First-principles data

1. Hf3CoPd2Ge3 in Amm2: optB88-vdW (remark: doubtful: it includes the strain energy of another functional's geometry) energy of formation -0.71 eV/atom
2. HfVPtSe6 in P3m1: AM05 (remark: doubtful: it includes the strain energy of another functional's geometry) energy of formation -0.73 eV/atom
3. AgAu4Pd in P-6m2: revTPSS (remark: doubtful: it includes the strain energy of another functional's geometry) energy of formation 0.02 eV/atom
4. NaV6O15F in Amm2: PBE+U energy of formation -2.22 eV/atom
5. LaBiScAlO6 in P4_2/m: DFT-PBE (remark: doubtful: it includes the strain energy of another functional's geometry) energy of formation -2.82 eV/atom
6. Ga2CGe in P6_3/mmc: DFT-PBE energy of formation 0.51 eV/atom
7. VMoGe4 in Pmc2_1: DFT-r2SCAN energy of formation -0.12 eV/atom
8. CdCu2O3 in P3m1: DFT-PBEsol energy of formation -0.60 eV/atom
9. W4Mo3 in C2/m: DFT (LDA) (remark: doubtful: it includes the strain energy of another functional's geometry) energy of formation 0.00 eV/atom
10. TmFe12C6 in R-3m: DFT-PBE energy of formation 0.01 eV/atom
11. Cs2TaNbO6 in Fm-3m: WC energy of formation -2.43 eV/atom
12. Ga4Te2SeS in P3m1: r²SCAN+D3(BJ) energy of formation -0.53 eV/atom
13. HfPbGe2 in P-4m2: rSCAN (remark: doubtful: it includes the strain energy of another functional's geometry) energy of formation 0.34 eV/atom
14. YbScSi2 in Amm2: MACE-MPA-0 (machine-learned potential) energy of formation -0.63 eV/atom
15. HfZrTi2O8 in C222: LAK (remark: doubtful: it includes the strain energy of another functional's geometry) energy of formation -3.63 eV/atom
16. Ru2IrAg in Pmm2: PET-OMAD-S (machine-learned potential) energy of formation 0.41 eV/atom
17. MgHgZnTe3 in Cm: AM05 (remark: doubtful: it includes the strain energy of another functional's geometry) energy of formation -0.44 eV/atom
18. Cs4TlF5 in C2/m: DFT-PBE energy of formation -2.43 eV/atom
19. rock-salt PbS: DFT-r2SCAN energy of formation -0.70 eV/atom; vs measured: formation enthalpy -100.4 kJ/mol (298 K)
20. Y3Ni3Sb4 in I-43d: DFT-PBE energy of formation -0.81 eV/atom
21. Ga4P in P-43m: DFT (LDA) energy of formation 0.17 eV/atom
22. MnFeNi6 in P4/mmm: SevenNet-l3i5 (machine-learned potential) energy of formation -0.08 eV/atom
23. Ag3Sb in Pmmn: PET-OMAD-S (machine-learned potential) energy of formation 0.02 eV/atom; vs measured: formation enthalpy 0.00218 eV per atom (extrapolated from 350–500 K, at 298 K, by a solid-state galvanic cell)
24. In2GaSb3 in I-4m2: DFT (LDA) energy of formation -0.10 eV/atom
25. HfSi3CGe3 in Pmm2: DFT-r2SCAN (remark: doubtful: it includes the strain energy of another functional's geometry) energy of formation 0.07 eV/atom
26. ZnSiCS in P3m1: RPBE energy of formation -0.08 eV/atom
27. Mg2ZrTiO6 in P4/mmm: r²SCAN+rVV10 energy of formation -2.75 eV/atom
28. PbHgSeTe in P3m1: MACE-MPA-0 (machine-learned potential) energy of formation -0.22 eV/atom
29. C2SiN4 in Pm: DFT-PBE (remark: doubtful: it includes the strain energy of another functional's geometry) energy of formation 0.13 eV/atom
30. Ag2IBr in P4/mmm: DFT-r2SCAN energy of formation -0.46 eV/atom
31. CdZn4S5 in I-4m2: PBE+D4 (remark: doubtful: it includes the strain energy of another functional's geometry) energy of formation -0.85 eV/atom
32. TiNbCu4 in F-43m: DFT (LDA) (remark: doubtful: it includes the strain energy of another functional's geometry) energy of formation 0.07 eV/atom